Experiment gives Li2CuO2 (orthorhombic Immm) an ordered moment of 0.96 μB (for Cu, powder neutron diffraction). According to DFT-PBEsol, Li2CuO2 [C2/m] (remark: doubtful: the moment doesn't fit the electron count, so bands are partly filled on this k-mesh) has a density of states within about 0.4 eV of the Fermi level of 0.164 states/eV per atom, a spin polarisation near the Fermi level of 3.40 % and a largest spin moment on one atom of 0.548 μB. According to DFT-r2SCAN, a neutral Sr-on-Zn antisite defect (SrZn) in Sr₂ZnNSb [P2₁/m] (30-atom cell, from the pure elements) has a defect formation energy of 1.44 eV. At the HSEsol level, a neutral Pd-on-Ag antisite defect (PdAg) in PdAu₉Ag₂ [P4/mmm] (24-atom cell) shows a density of states within about 0.4 eV of the Fermi level of 0.250 states/eV per atom. At the DFT-PBEsol level, NbPt(100) [Pmma] (6.9 Å film) shows a work function of 4.84 eV. According to DFT-PBEsol, a neutral Co-on-Ga antisite in Mn2Co3Ga [P-3m1] (36-atom cell) has a density of states within about 0.4 eV of the Fermi level of 0.777 states/eV per atom, a spin polarisation near the Fermi level of 45.95 %, a net spin moment of the cell of 52.98 μB and a largest spin moment on one atom of 2.671 μB. According to HISS, ScHfIr₂(110) [P4/mmm] (11.0 Å film) has a density of states within about 0.2 eV of the Fermi level of 0.562 states/eV per atom. At the MS0 level, a 2D slab of Cu₂MoCl₆ [R3] (2 layers) shows a net moment of 0.22 μB per atom. According to DFT-r2SCAN, a neutral B interstitial in Au2Cu4Sn3Bi3 [P3m1] (36-atom cell) has a density of states within about 0.4 eV of the Fermi level of 0.363 states/eV per atom. At the DFT (LDA) level, ZnTiO₃(110) [P-1] (11.7 Å film) shows an ionization potential of 6.29 eV. At the DFT (LDA) level, CuAl₆ [I4/mmm] shows a density of states within about 0.4 eV of the Fermi level of 0.343 states/eV per atom. According to MVS, the (010) surface of K2PbSSe [P21/m] (4.3 Å film) has a computed band gap of 3.23 eV. At the DFT-r2SCAN level, Ge₉C(11-20) [R3m] (5.8 Å film) shows a work function of 4.56 eV.